First-principles data

1. Pd6Cu7 [I4/mmm]: r2SCAN meta-GGA formation energy -0.12 eV per atom
2. Hf3Si2 [#127]: r²SCAN with the coupling to phonons Sommerfeld coefficient γ in r2SCAN 10.87 mJ/(mol K²)
3. Gd5Ru2O12 [C2/m]: Boltzmann equation in r²SCAN (remark: without scattering by spins) ratio of the best direction's lattice thermal conductivity to the worst's at 300 K by the Boltzmann equation in r2SCAN 1.42, lattice thermal conductivity in its worst direction at 300 K by the Boltzmann equation in r2SCAN 8.10 W/(m K), mean lattice thermal conductivity in r2SCAN at 300 K 9.52 W/(m K)
4. Hf2Zr2C3 [#12]: r2SCAN meta-GGA density 9.35 g/cm³, energy above competing phases 20 meV/atom, cohesive energy 7.65 eV/atom, states at Fermi level 0.32 per eV per atom
5. K3NaW2O8 [#15]: HSE06 hybrid DFT volume 17.8 Å³ per atom [expt.: volume 17.39 Å³/atom (293 K, diffraction)]
6. BiGeTe3 [#162]: HSE06 hybrid DFT calculated band gap 0.83 eV
7. Pr3SnN [#221]: r²SCAN+rVV10 density 7.22 g/cm³, energy above competing phases -31 meV/atom, states at Fermi level 0.57 per eV per atom
8. YSn2 [Cmcm], (150) surface: r2SCAN meta-GGA surface energy 0.88 J/m²
9. KBaCd2V3O11 [P21/c]: r²SCAN+U volume 15.4 Å³ per atom
10. PbTi2O5 [#59]: r2SCAN meta-GGA lattice thermal conductivity in its best direction at 300 K by the Boltzmann equation in r2SCAN 4.02 W/(m K)
11. Ba3P6O6N8 [#147]: G0W0 from r²SCAN (with r²SCAN's spin-orbit coupling added) calculated least direct gap by G0W0 with spin-orbit coupling 6.96 eV, calculated excess of the least direct gap over the band gap by G0W0 with spin-orbit coupling 0.00 eV
12. Zn4BeS5 [I-4m2]: r²SCAN+rVV10 volume 18.3 Å³ per atom
13. chalcopyrite MgSiP2 [I-42d]: r2SCAN meta-GGA volume 20.8 Å³ per atom [expt.: volume 20.65 Å³/atom (diffraction)]
14. V5Ge [#131]: r2SCAN meta-GGA (remark: the magnetic order is undecided) largest atomic moment 0.10 μB, magnetisation 0.04 T, size of the spin polarisation at Fermi level 1 %, lead of parallel spins over the best other order 0.0 meV per magnetic atom
15. bismuth orthoniobate (BiNbO4) [#60]: HSE06 hybrid DFT calculated band gap 3.58 eV [expt.: BiNbO4 (phase not stated): band gap 3.5 eV]
16. In4SnSe8 [#160], (02-21)-oriented surface: r²SCAN+rVV10 surface energy 0.38 J/m²
17. rutile-type zirconium(IV) oxide [#136]: r2SCAN meta-GGA lattice thermal conductivity along a at 300 K by the Boltzmann equation in r2SCAN 16.18 W/(m K), lattice thermal conductivity along b at 300 K by the Boltzmann equation in r2SCAN 16.18 W/(m K), lattice thermal conductivity along c at 300 K by the Boltzmann equation in r2SCAN 23.40 W/(m K), free path beyond which half of the heat is carried at 300 K by the Boltzmann equation in r2SCAN 32.5 nm, mean lattice thermal conductivity with one isotope of each element at 300 K by the Boltzmann equation in r2SCAN 18.86 W/(m K), share of the heat-carrying phonons' scattering that is by four-phonon collisions at 300 K by the Boltzmann equation in r2SCAN 6.1 % [expt.: ZrO2 (fluorite, Fm-3m): thermal conductivity 2.1 W/(m K); ZrO2 (phase not stated): thermal conductivity 0.0195 W/(cm K) (ceramic, 298 K)]
18. stannite-type copper zinc tin sulphide: DD-RSH-CAM with spin-orbit coupling calculated excess of the least direct gap over the band gap by DD-RSH-CAM 0.00 eV
19. HgZrS2 [#166]: rev-vdW-DF2 net magnetic moment 0.00 μB per atom
20. AgAl3As2Te2 [#115]: HSE06 hybrid DFT calculated least direct gap 1.66 eV, calculated band gap with spin-orbit coupling 1.49 eV
21. Ti4Co7Ge6 [Im-3m]: r2SCAN meta-GGA shear modulus 107 GPa, Young's modulus 267 GPa
22. Sr2RhHfO6 [#14], (100)-oriented surface: r2SCAN meta-GGA work function 5.11 eV
23. scandium sesquioxide (Sc2O3) [#167]: r²SCAN with independent particles and HSE06's gap Abbe number 40.3, spread of the onset of absorption between polarisations 0.01 eV, electronic permittivity by independent particles 3.97, limiting solar efficiency of a film 500 nm thick 0.0 %, absorption coefficient at 589 nm 0.00 per μm [expt.: Sc2O3 (Ia-3): electronic permittivity 4 (from n squared)]
24. KVO2(SO4) [P21/c]: r²SCAN+U net magnetic moment 0.00 μB per atom
25. Tl3GeTe3 [#2]: G0W0 with the Wannier-Mott model (from r²SCAN) (remark: with the binding by the Wannier-Mott model) calculated optical gap by G0W0 and the Bethe-Salpeter equation 1.38 eV
26. CaAuP [#194], wavelength: 633, thickness: 10: DFT (PBEsol) least plasma energy over polarisations 1.03 eV, ratio of the second-greatest to the greatest of the three principal plasma energies 1, reflectance at 633 nm 50 %, plasmonic quality −ε1/ε2 at 633 nm 0.00, lightness L* 74, redness a* 2
27. Ga2As2Te5 [C2/m], (001) surface: r²SCAN+rVV10 surface energy 0.15 J/m²
28. LaZrSbO6 [#149]: PBE0 calculated least direct gap 5.90 eV, calculated band gap with spin-orbit coupling 5.89 eV, density 5.72 g/cm³, energy above competing phases 43 meV/atom
29. CaGe4O9 [#5]: r²SCANh electronic permittivity 3.15, lowest optical vibration at Γ 104 cm⁻¹, highest vibration at Γ, with the longitudinal shift 959 cm⁻¹
30. PtAl5 [#140]: r2SCAN meta-GGA calculated band gap 0.00 eV
31. BaCd(CO3)2 [#148], (10-17)-oriented surface: r2SCAN meta-GGA surface energy 0.52 J/m²
32. Y2MgN [#63], no spin: r2SCAN meta-GGA bulk modulus 71 GPa